DFT results

crystal, symmetry, system, functional, remark, V/N [A^3/atom], observed
Li2MgPb, No. 194, +2.4% equibiaxial strain in (10-10), SevenNet-0 (machine-learned potential), -, 23.2, unstrained Li2MgPb (Fm-3m): volume = 19.49 Å³/atom (diffraction)
LaPd2P2, No. 139, +2.4% equibiaxial strain in (001), PET-OMat-S (machine-learned potential), -, 18.2, -
ordered Al0.5In0.5CuO2, No. 164, -, GGA-PBEsol, -, 11.8, -
epsilon-iron monosilicide, No. 198, +1% equibiaxial strain in (111), MACE-MPA-0 (machine-learned potential), -, 10.9, -
silicon carbide (SiC), No. 166, uniaxial strain ε = -0.8% along [11-20], MEAM (force field), -, 9.7, unstrained SiC (R3m): volume = 10.36 Å³/atom (diffraction)
Zr2PtNiSi4, No. 6, -2% equibiaxial strain in (001), PET-OMat-S (machine-learned potential), -, 15.0, -
ordered Ge0.375Si0.625, No. 6, uniaxial strain ε = -0.8% along [100], GGA-PBE, -, 21.5, -
Zn4SnSeTe4, No. 99, -, PW91, -, 28.7, -
MnHfO2Br2, No. 25, uniaxial strain ε = +3.6% along [010], rev-vdW-DF2, -, 20.6, -
YScCoNi, No. 26, -, SevenNet-0 (machine-learned potential), doubtful: it relaxed to a cell whose proportions differ from the given one's by over 8%, 18.4, -
ordered SbP0.5As1.5Ga, No. 6, -, DFT-LDA, -, 25.0, -
Re3MoO12, P4/mmm, -, r²SCAN, -, 13.4, -